We ran HSE06 on Ag1 Co1 Cu1 Ni1 [Pmm2] and found that its calculated E_gap is 0.00 eV.
When rutile SnO2 [P42/mnm] (+2% biaxial strain in the (100) plane) is calculated with PBEsol, the calculated E_gap is 0.69 eV. When unstrained SnO2 (rutile, P42/mnm) is measured, the band gap is 3.7 eV.
When Al2 Li2 S1 Se3 [C2] is calculated with PBEsol, the bulk modulus B0 is 41 GPa.
When B1 CaSe (+1.5% uniaxial strain along [111], other dimensions held) is calculated with DD-RSH-CAM, the calculated min. direct gap is 4.502 eV. In the lab, unstrained CaSe (Fm-3m) shows a smallest direct gap of 4.9 eV.
When Sn2 Y1 Zr1 [Pm] is calculated with r2SCAN+SOC, the electronic DOS in a window of about ±0.4 eV centered on the Fermi energy is 0.422 states/eV per atom.
When β-GaS [P63/mmc] (+3% uniaxial strain along [11-20]) is calculated with optB88-vdW, the calculated E_gap is 0.97 eV. Measurements on unstrained GaS (beta polytype, hexagonal, P63/mmc) find a band gap of 2.59 eV (77 K).
We ran HSE06 on Ge1 Ir1 Pd1 Si1 [P4mm] (remark: without LO-TO splitting) and found that its maximum zone-center phonon frequency (no LO-TO splitting) is 380 cm-1.
When Cr3 Ga2 Mn1 [P4mm] is calculated with LDA, the atomic volume is 11.5 Å3/atom.
We ran r²SCAN on Mg5 Si1 [P-62m] and found that its free-carrier plasma energy averaged over all directions is 6.008 eV, its in-plane Drude plasma frequency is 5.659 eV, its unscreened plasma frequency along c is 6.652 eV, its ⟨ρλ⟩ (orientational average) is 14.23 10⁻¹⁶ Ω m², its basal-plane resistivity scaling figure of merit (ρ0λ) is 16.23 10⁻¹⁶ Ω m² and its out-of-plane (c-axis) ρλ product is 11.42 10⁻¹⁶ Ω m².
We ran LDA on Al1 H5 Li2 [P4/mmm] and found that its calculated E_gap is 0.79 eV.
We ran PET-MAD-S 1.6 (machine-learned potential) on Na1 S1 Sc1 Se1 [R3m] and found that its formation enthalpy is -1.85 eV/atom.
We ran PBEsol on Fe1 Ir6 Ru1 [Cmmm] (remark: not the ground state) and found that its net magnetization is 0.30 μ_B/atom.
When Ta2AlSn3 [Fmm2] is calculated with PET-OMat-S (machine-learned potential), the bulk modulus B0 is 81 GPa.
When Ca1 P2 Pd1 Rh1 [I-4m2] (on the lattice of CaPdNiP2) is calculated with r²SCAN, the electronic DOS in a window of about ±0.2 eV centered on the Fermi energy is 0.456 states/eV per atom, the free-carrier plasma energy averaged over all directions is 4.029 eV, the in-plane Drude plasma frequency is 3.068 eV, the unscreened plasma frequency along c is 5.466 eV, the ⟨ρλ⟩ (orientational average) is 17.37 10⁻¹⁶ Ω m² and the basal-plane resistivity scaling figure of merit (ρ0λ) is 26.72 10⁻¹⁶ Ω m².
We ran HSE06 on Cd2 Mg2 Se1 Te3 [Amm2] and found that its calculated E_gap is 2.04 eV.
We ran rVV10 on C2HgN2 [I-42d] (at 2 GPa) and found that its atomic volume is 18.1 Å3/atom. In the lab, C2HgN2 (I-42d) at ambient pressure shows a volume of 20.90 Å³/atom (diffraction).
We ran SevenNet-l3i5 (machine-learned potential) on BaCaGe4Se10 [P1] and found that its wavenumber of the lowest-lying optical phonon at the Brillouin zone centre (negative if imaginary) is 28.60 cm-1.
We ran r²SCAN on Ge3 Y1 [Pm-3m] and found that its electronic DOS in a window of about ±0.2 eV centered on the Fermi energy is 0.491 states/eV per atom, its free-carrier plasma energy averaged over all directions is 8.635 eV and its ⟨ρλ⟩ (orientational average) is 7.439 10⁻¹⁶ Ω m².
When Cu2 In3 [P-3m1] is calculated with HSE06, the formation enthalpy is -0.01 eV/atom.
When Al1 B1 In4 Ir4 [C2/m] is calculated with r2SCAN+D3(BJ), the atomic volume is 16.6 Å3/atom.
We ran MACE-MPA-0 (machine-learned potential) on Ga1 Mn2 Ti1 [Fm-3m] (-1.2% biaxial strain in the (001) plane) and found that its atomic volume is 13.5 Å3/atom.
We ran v2-sregTM on CsRbNa2TiTe4 [P2] (remark: doubtful) and found that its effective mass of electrons is 4.88 m₀.
We ran MACE-MPA-0 (machine-learned potential) on As3 Be2 P1 Pb2 [C2] and found that its formation enthalpy is -0.02 eV/atom.
We ran r²SCAN on C1 Ga2 Ti6 [P4/mmm] and found that its wavenumber of the lowest-lying optical phonon at the Brillouin zone centre (negative if imaginary) is 140.2 cm-1.
We ran TPSS on Rh1 Ti1 [Cmmm] and found that its formation enthalpy is -0.74 eV/atom. Experiment gives Rh1 Ti1 (phase not stated) a formation enthalpy of -143 kJ/mol (calorimetry at 1400 K, high-temperature mixing calorimetry).
We ran HSE06 on Ga3AlN4 [P-43m] (+1.6% biaxial strain in the (001) plane) and found that its calculated min. direct gap is 3.428 eV. Experiment gives Ga3AlN4 (alloy, P63mc) a band gap of 3.95 eV (film, 106 nm, 300 K, spectroscopic ellipsometry).
When Lu1 S4 Sc2 [C2/m] is calculated with WC (remark: doubtful: it includes the strain energy of another functional's geometry), the formation energy referenced to the C2/m phases of Sc3S4 and Lu3S4 is -0.473 meV per atom.
When As1 Cu2 Ge1 Y1 [I4mm] is calculated with PBEsol, the atomic volume is 16.6 Å3/atom.
When I4 Mn1 Rb2 [I4/mmm] (-2.25% biaxial strain in the (001) plane, other dimensions held) is calculated with r²SCAN, the maximum zone-centre vibrational frequency of the computational cell is 167.3 cm-1, the largest local spin magnetic moment μ_spin is 4.532 μ_B, the energy difference ΔE with respect to the unstrained lattice is 4.921 meV per atom and the mean in-plane normal stress in the tension-positive convention is -0.866 GPa.
We ran PBEsol on Pb2 S6 Sn3 Zn1 [C2/m] (on the lattice of Pb2CdSn3S6) and found that its calculated E_gap is 0.26 eV.
We ran LDA on As1 I6 Li2 Tl1 [R-3] and found that its calculated min. direct gap is 1.655 eV.
When Al1 Ti1 Zn1 [Immm] is calculated with PET-OMAD-S (machine-learned potential), the wavenumber of the lowest-lying optical phonon at the Brillouin zone centre (negative if imaginary) is 86.71 cm-1.